At the MACE-MPA-0 (machine-learned potential) level, orthorhombic AlGaSb2 in Pmn2_1 shows a volume per atom of 29.8 Å^3/atom.

At the LDA level, a (10-10) film of NiAs (about 9 Å thick, with Bi for the outermost As) shows an E_vac − E_F of 4.36 eV.

At the r2SCAN level, the point defect Si_Ge^{0} (site 2 of 3) in monoclinic Ge3Si3N8 in Cc (pure-element reservoirs, 28-atom supercell) shows a formation enthalpy of -2.46 eV.

According to revPBE+D3(BJ), trigonal Au2Cu2InSn3 in P3m1 (remark: doubtful: it includes the strain energy of another functional's geometry) has an enthalpy of formation of -0.07 eV/atom.

According to LDA, the point defect V_Al^{0} in zinc-blende AlP (P-rich limit, 54-atom supercell) (remark: doubtful: it includes the strain energy of another functional's geometry) has a formation enthalpy of 3.98 eV.

According to PBE, tetragonal HfTiO4 in I4_1md has a computed largest E_g near the Fermi energy of 2.330 eV and a computed gap between the highest occupied and lowest unoccupied levels of 2.330 eV. Experimentally, HfTiO4 (orthorhombic, Pbcn) has an optical gap of 3.42 eV (film, annealed, indirect allowed transition, XPS Hf:Ti 0.38:0.62, optical absorption).

According to LDA, C54 TiSi2(100) surface in Fddd (thickness t = 3.6 Å) has an E_vac − E_F of 4.17 eV. When TiSi2 (Fddd) is measured, the work function is 4.1 eV.

At the PET-MAD-S 1.6 (machine-learned potential) level, CaCdZn in Ima2 shows an enthalpy of formation of -0.33 eV/atom.

According to MACE-MPA-0 (machine-learned potential), Y2Sc3N5 in C2/m has an enthalpy of formation of -1.82 eV/atom.

According to r2SCAN+rVV10, a sheet of GeSb2Te4 in R3m (1 layer) (remark: doubtful) has an IP of 5.40 eV.

According to WC, hexagonal WN(11-20) surface in P-6m2 (thickness t = 10.0 Å) (remark: doubtful: it includes the strain energy of another functional's geometry) has a γ_surf of 2.03 J/m2.

At the PBEsol level, hexagonal Ga2AuBi3(11-20) surface in P6/mmm (thickness t = 8.2 Å) (remark: doubtful) shows a DOS within ~0.2 eV of E_F of 0.401 states/eV per atom.

At the PBE+D3 level, trigonal Ga2CO(11-20) surface in P3m1 (thickness t = 9.9 Å) (remark: doubtful: it includes the strain energy of another functional's geometry) shows a γ_surf of 1.51 J/m2.

At the PBE0@PBE level, the point defect W_Al (site 3 of 3) in rhombohedral Al3GaO6 in R3 (1 in every 12 substituted) shows a computed largest E_g near the Fermi energy of 3.860 eV, a computed gap between the highest occupied and lowest unoccupied levels of 3.049 eV, a total spin magnetic moment of the cell of 3 μ_B and a highest spin moment of any atom of 2.027 μ_B. When Al3GaO6 (alloy, R-3c) is measured, the band gap is 7.88 eV (film, XPS energy-loss onset).

According to PBE, trigonal Pt2Ni(0001) surface in P-3m1 (thickness t = 19.4 Å) has a DOS within ~0.2 eV of E_F of 1.387 states/eV per atom, a degree of spin polarisation around E_F of -52.00 % and a highest spin moment of any atom of 0.923 μ_B.

According to PBEsol, a neutral In vacancy in CuAu-ordered InGaSb2 in P-4m2 (32-atom cell) has an average outward relaxation of the first-neighbor shell around the defect of -0.493 Å and a maximum displacement of a host atom from its unrelaxed position of 0.497 Å.

According to PBEsol, the point defect In_Al^{0} in tetragonal InB5Al2N8 in I-4m2 (pure-element reservoirs, 32-atom supercell) has a formation enthalpy of 4.89 eV.

According to SevenNet-l3i5 (machine-learned potential), a sheet of hexagonal TaSe2 in P6_3/mmc (1 monolayer) (remark: doubtful: it includes the strain energy of another functional's geometry) has an enthalpy of formation of -0.81 eV/atom.

According to PBE, orthorhombic HfW2TiO8 in Pmmm has a volume per atom of 11.7 Å^3/atom.

According to revPBE, the point defect H_i^{0} in rhombohedral CrF3 in R-3c (supercell of 32 atoms) has a computed largest E_g near the Fermi energy of 1.029 eV and a computed gap between the highest occupied and lowest unoccupied levels of 0.000 eV.

According to r2SCAN, a neutral Mo interstitial in Ba2CaMoO6 in I4/m (30-atom cell) (remark: doubtful) has a total spin magnetic moment of the cell of 0.000 μ_B and a highest spin moment of any atom of 0.940 μ_B.

At the PBE+D3(BJ) level, a sheet of monoclinic NbSeSBr2 in C2/m (1 monolayer) (remark: doubtful) shows a m_h* (harmonic average over directions) of 2.096 mₑ.

At the r2SCAN level, trigonal Sn3Si8Ge in P31m shows a volume per atom of 23.7 Å^3/atom.

According to LDA, the (0001) surface of Ni3Sn in P63/mmc (8.4 Å film) (remark: doubtful) has a DOS within ~0.2 eV of E_F of 0.857 states/eV per atom.

According to revTPSS, monoclinic HfGe2Si3N8 in Cm (remark: doubtful: it includes the strain energy of another functional's geometry) has an alloy formation enthalpy from the Imm2 parent compounds Ge3Si3N8 and Hf3Si3N8 of 69.37 meV/atom.

According to WC, beta-GaAlO3(100) surface in C2/m (thickness t = 17.7 Å) has an E_vac − E_CBM of 4.18 eV.

According to LDA, tetragonal ZnIn2(101) surface in I4/mcm (thickness t = 6.5 Å) (remark: doubtful: it includes the strain energy of another functional's geometry) has a γ_surf of 0.76 J/m2.

At the PBE level, chalcopyrite ZnGeAs2 in I-42d (remark: doubtful: the k-points may have missed a band edge, or a crossing of bands) shows a computed gap between the highest occupied and lowest unoccupied levels of 0.062 eV.

According to LAK, the point defect V_O^{0} (site 2 of 4) in orthorhombic HfSnGe2O8 in Cmm2 (pure-element reservoirs, 24-atom supercell) (remark: doubtful: it includes the strain energy of another functional's geometry) has a formation enthalpy of 5.24 eV.

According to PBE+D3, monoclinic Cd3ZnO4 in C2/m has a volume per atom of 12.6 Å^3/atom.

According to r2SCAN, F substituting for O (next to 2 Al and 2 In) in InAlO3 in R32 (1 in 24) has a computed largest E_g near the Fermi energy of 2.875 eV and a computed gap between the highest occupied and lowest unoccupied levels of 0.000 eV.

At the PBE level, tetragonal Zn5S4Te in I-4m2 shows a computed smallest direct gap of 1.071 eV.